Calculated properties

DD-r2SCANH run on monoclinic Hf2La2O7 (space group C2/m) finished: calculated E_gap = 6.87 eV; vs lab value: Hf2La2O7 (amorphous): optical gap 5.43 eV (film, indirect, annealed at 850 C, transmittance Tauc plot)
HSE06 hybrid DFT run on rhombohedral GaAg2Ca (space group R-3m) finished: calculated E_gap = 0.00 eV
GGA-PBEsol run on TiSi2S6 (space group P-31m) finished: calculated E_gap = 0.00 eV
DFT-LDA run on monoclinic ordered Cd0.5Zn0.5SnO2 (space group Pm) finished: calculated E_gap = 0.54 eV
M11 run on CuAlTe2 (space group I-42d), -2.4% biaxial strain in the (001) plane finished: calculated E_gap = 6.49 eV; vs lab value: unstrained CuAlTe2 (I-42d): band gap 2.06 eV
HISS run on MgTaCo2 (space group P4/mmm), +1.6% biaxial strain in the (001) plane, other dimensions held finished: calculated E_gap = 0.00 eV
r2SCAN meta-GGA run on tetragonal RuRb2O2Cl4 (space group I4/mmm) finished: calculated E_gap = 1.75 eV
r2SCAN meta-GGA run on tetragonal Mg2AgCa3 (space group P4/mmm) finished: calculated E_gap = 0.00 eV
HSE06 hybrid DFT run on Ga3AlO6 (space group R-3) finished: calculated E_gap = 4.85 eV; vs lab value: Al0.5Ga1.5O3 (alloy, monoclinic beta, C2/m): band gap 5.15 eV (film, XPS energy loss onset)
HSE06 hybrid DFT run on InGaN2 (space group P-4m2), +2% biaxial strain in the (100) plane finished: calculated E_gap = 1.12 eV; vs lab value: In0.5Ga0.5N (alloy, wurtzite, P63mc): band gap 1.75 eV (film, 295 K, optical absorption)
MN15-L run on MgZnSSe (space group R3m) finished: calculated E_gap = 2.77 eV
HISS run on tetragonal Ag4Nb (space group I4/m), -3% (001) biaxial strain finished: calculated E_gap = 0.00 eV
r2SCAN meta-GGA run on orthorhombic Sn2VTa (space group Imm2) finished: calculated E_gap = 0.00 eV
DD-RSH-CAM run on trigonal ordered In0.25Al0.75Sb0.25As0.75 (space group P3m1), +1.5% (10-10) biaxial strain finished: calculated E_gap = 1.05 eV
HSE06 hybrid DFT run on TiRuFeGe (space group F-43m), +1.5% uniaxial strain along [001] finished: calculated E_gap = 1.29 eV
MGGAC run on BeCdSnSiP4 (space group I-4) finished: calculated E_gap = 1.62 eV
HSE12s run on tetragonal Ir2MoTa (space group I-4m2) finished: calculated E_gap = 0.00 eV
HSE06 hybrid DFT run on tetragonal HgAg2Se4 (space group I41/a) finished: calculated E_gap = 0.35 eV
HISS run on LaCu2HgSi (space group I4mm), on the lattice of LaZn2HgSi finished: calculated E_gap = 0.00 eV
r2SCANh+SOC run on orthorhombic BeCaBaSb2 (space group Cmc21), under 2 GPa finished: calculated E_gap = 0.55 eV
SCAN0 run on monoclinic ordered Mo0.25W0.75O3 (space group Pm) finished: calculated E_gap = 3.55 eV
HSE06 hybrid DFT run on cubic Ni4MnEr (space group F-43m) finished: calculated E_gap = 0.00 eV
mBEEF run on A15 AlMo3 finished: calculated E_gap = 0.00 eV; vs lab value: band gap 0 eV (A15, a metal, no gap)
PBEsol+U run on tetragonal Zn3BeTe4 (space group P-4m2) finished: calculated E_gap = 1.66 eV